Computed values

Measurements on unstrained GaAs (F-43m) find a volume of 22.59 Å³/atom (diffraction). Tersoff (force field) predicts that GaAs (+1% biaxial strain parallel to (110)) has an average volume per atom of 23 A^3/atom.
optB88-vdW gives Ruddlesden–Popper Ba3Zr2O7 an electron band mass of 0.52 mₑ.
PBEsol predicts that tetragonal KLaHf2O6 [P4/mmm] has a formation energy per atom of -3.4 eV per atom.
In experiments on unstrained CdS (wurtzite, P63mc), the hole mass is 0.8 m_e. PBEsol gives wurtzite CdS ([0001], [1-100] shear strain component = +4.5%) a directionally averaged hole effective mass (harmonic mean) of 0.321 mₑ, an energy relative to the unstrained structure of 2.345 meV/atom and a τ of 0.678 GPa.
PBE gives monoclinic MnZnTe2 [Cm] a shortest Zn–neighbor distance in the first coordination shell of 2.672 Å and a distance from Zn to its farthest first-shell neighbor of 2.682 Å.
PBEsol predicts that tetragonal Sr2ZrHfO6 [P4/mbm] has an average volume per atom of 14 A^3/atom.
PET-OMat-S (machine-learned potential) predicts that orthorhombic TaRe [Cmmm] (under uniaxial strain of +1% in the [010] direction) has an average volume per atom of 17 A^3/atom.
vdW-DF-C09 gives trigonal Cr2NbMoN4 [P3m1] (+1% biaxial strain parallel to (0001)) a N(E) within ~0.2 eV of E_F of 0.494 states/eV per atom.
Stillinger-Weber (force field) gives tetragonal Hg5S4Te [I-4m2] a bulk modulus B_0 of 61 GPa.
PBE predicts that monoclinic ZrTiV2Co4Si4 [Pm] (-1% biaxial strain parallel to (001)) has a N(E) within ~0.4 eV of E_F of 0.809 states/eV per atom, an energy relative to the unstrained structure of 2.780 meV/atom and a mean in-plane normal stress in the tension-positive convention of -3.405 GPa.
PBEsol predicts that orthorhombic TiVO4 [Cmmm] has a N(E) within ~0.2 eV of E_F of 0.464 states/eV per atom, a spin polarization around the Fermi energy of 97.30 % and a maximum spin magnetic moment on a single atom of 0.916 μ_B.
Experimentally, MnSe (P63mc) at ambient pressure has a volume of 24.70 Å³/atom (diffraction). PBEsol predicts that hexagonal MnSe [P6_3/mmc] (pressure: 16 GPa) (remark: not the ground state) has an average volume per atom of 13 A^3/atom.
PBEsol predicts that cubic Mg2CdPb [F-43m] has a N(E) within ~0.2 eV of E_F of 0.398 states/eV per atom.
r²SCAN gives rhombohedral NiAg [R-3m] (using the NiCu cell parameters) a N(E) within ~0.2 eV of E_F of 0.652 states/eV per atom, a Fermi velocity averaged over the Fermi surface of 4.399 10⁵ m/s, a spin polarization around the Fermi energy of -28.97 % and a maximum spin magnetic moment on a single atom of 0.154 μ_B.
GFN1-xTB (tight binding) gives monoclinic GeCSi10 [Cm] ([010], [001] shear strain component = +2.25%) a wavenumber of the lowest-lying optical phonon at the Brillouin zone centre (negative if imaginary) of 39.46 1/cm.
Measurements on LiGaS2 (Pna21) find a volume of 20.01 Å³/atom (diffraction). PBE gives LiGaS2 [P3m1] an average volume per atom of 21 A^3/atom.
PBE gives rhombohedral Ru4Ge3Pb [R3] a mass per unit volume of 10.87 g cm⁻³, a mean distance to the closest neighbouring atom of 2.522 Å, a length of lattice vector a of 6.998 Å, a c of 8.963 Å and an average distance from the Pb site to its 4 nearest neighbors of 2.666 Å.
PBE predicts that trigonal B2NSb [P3m1] (+2% biaxial strain parallel to (0001)) has a length of lattice vector a of 3.293 Å, a c of 5.370 Å, a mass per unit volume of 5.183 g cm⁻³, a mean distance to the closest neighbouring atom of 1.808 Å, a shortest N–neighbor distance in the first coordination shell of 1.544 Å and a distance from N to its farthest first-shell neighbor of 1.544 Å.
LDA gives monoclinic PdPt3Te4 [Cm] (+2% biaxial strain parallel to (010)) an average volume per atom of 23 A^3/atom.
r²SCAN gives Ba2H3NSe6 [P-62m] an average volume per atom of 25 A^3/atom.
LDA gives cubic TiGe [F-43m] (remark: doubtful: the cell is unstable against strain in DFT) a C11 of 57.35 GPa, a C12 of 77.68 GPa and a C44 of -20.55 GPa.
PBE+D3(BJ) predicts that TiS2 [P-3m1] has a wavenumber of the lowest-lying optical phonon at the Brillouin zone centre (negative if imaginary) of 170.6 1/cm.
r²SCAN predicts that monoclinic Pb3Hf2SnO9 [Pm] has a calculated electronic band gap of 3.2 eV.
LDA gives monoclinic InGa2AlP4 [Pm] (remark: doubtful) an electron band mass of 0.28 mₑ.
PBEsol predicts that GaAl2P3 [P3m1] (-0.5% biaxial strain in the (11-20) plane) has a length of lattice vector a of 3.850 Å, a c of 9.409 Å, a mass per unit volume of 2.966 g cm⁻³, a mean distance to the closest neighbouring atom of 2.355 Å, a shortest P–neighbor distance in the first coordination shell of 2.352 Å and a distance from P to its farthest first-shell neighbor of 2.363 Å.
HSE06@PBE gives tetragonal Ca6PSbCl6 [P4/mmm] (using the Ca6PAsCl6 cell parameters) a calculated electronic band gap of 2.7 eV.
PBEsol gives orthorhombic NbOTe [Pmn2_1] a N(E) within ~0.2 eV of E_F of 0.628 states/eV per atom.
When CoS2 (Pa-3) is measured, the band gap is 0 eV (a metal, no gap). AM05 gives CoS2 [Pa-3] a calculated electronic band gap of 0.0 eV.
When PbTiO3 (P4mm) is measured, the volume is 12.63 Å³/atom (diffraction). LDA gives cubic perovskite PbTiO3 an average volume per atom of 12 A^3/atom.
PBE predicts that orthorhombic AlTaO4 [Cmmm] (remark: without LO-TO splitting) has a highest phonon wavenumber at q = 0 (without LO–TO splitting) of 821 1/cm.
PBEsol predicts that tetragonal Mg2Co3Ni3C2 [P-4m2] has a N(E) within ~0.2 eV of E_F of 0.619 states/eV per atom and an energy per atom referenced to the Pmmm atomic arrangement of 11.91 meV/atom.
PBEsol predicts that rhombohedral PbCdTe2 [R-3m] has a N(E) within ~0.2 eV of E_F of 0.137 states/eV per atom.